Simulation summary

When LiInB2Si2 in #164 (at 3 GPa) is calculated with PET-OMAD-S (machine-learned potential), the mean atomic volume is 14 Å3/atom. When TiNbCSi in #160 is calculated with DFT (LDA), the mean atomic volume is 13 Å3/atom. We ran DFT-PBEsol on B1 CdTe (remark: doubtful) and found that its mean atomic volume is 27 Å3/atom. Measurements on CdTe (F-43m) find a volume of 34.01 Å³/atom (diffraction). We ran DFT-PBE on Pt2Mo-type MoNi2 in Immm (+1% biaxial strain in the (001) plane) and found that its mean atomic volume is 12 Å3/atom. When ordered Hf0.5Zr0.5SiO4 in #119 (at 15 GPa) is calculated with PET-MAD-S 1.6 (machine-learned potential), the mean atomic volume is 10 Å3/atom. We ran DFT-PBE on BaZrNi10 in #191 (+2% biaxial strain in the (0001) plane) and found that its mean atomic volume is 14 Å3/atom. When ordered AuCl0.75Br0.25 in #123 is calculated with SevenNet-0 (machine-learned potential), the mean atomic volume is 20 Å3/atom. We ran DFT-r2SCAN on YFeO3 in #194 (spins alternating (0001) planes) and found that its mean atomic volume is 13 Å3/atom. As measured, YFeO3 (Pnma) has a volume of 11.19 Å³/atom (diffraction).